crystal  space group  case  functional  remark  result  observed
Fe2PdMn  P3m1  -  DFT-PBEsol  not the ground state; doubtful  mean atomic volume 11.4 Å3/atom  -
gallium antimonide (GaSb)  -  -  DFT-PBE  without LO-TO splitting  highest optical phonon frequency at Γ 217 cm-1  highest zone-centre phonon = 226 cm⁻¹ (by Raman scattering, on a bulk sample)
arsenic triiodide (AsI3)  R-3  -  PBEsol+D3(BJ)  -  calculated energy gap 2.09 eV  band gap = 2.31 eV (90 K, indirect, optical absorption)
Cu3Al5  Pmm2  -1.5% uniaxial strain along [001]  EAM (force field)  -  strain energy 1.594 meV per atom; uniaxial tensile stress (negative in compression) -2.483 GPa  -